* alpha-germanium(II) telluride: SCAN volume per atom 27 Å^3/atom [experiment: GeTe (Fm-3m): volume 26.81 Å³/atom (diffraction)]